First-principles data

the Ga26AlN27 (100) surface in Fm-3m was studied in r2SCAN, where its IP equals 4.76 eV. the Nb10C7 (10-1) surface in C2/m was studied in LDA, where its work function φ equals 4.13 eV. Within HSE06, Pb2MgTeO6 in Fm-3m (remark: without LO-TO splitting) is found to have a highest phonon wavenumber at q = 0 (without LO–TO splitting) of 789 1/cm. In experiments on Pb2MgTeO6 (Fm-3m), the highest zone-centre phonon is 761 cm⁻¹ (powder, Raman). Within r2SCAN, Ti2NbSn in Cmcm is found to have a net spin moment of 0.00 μB per atom.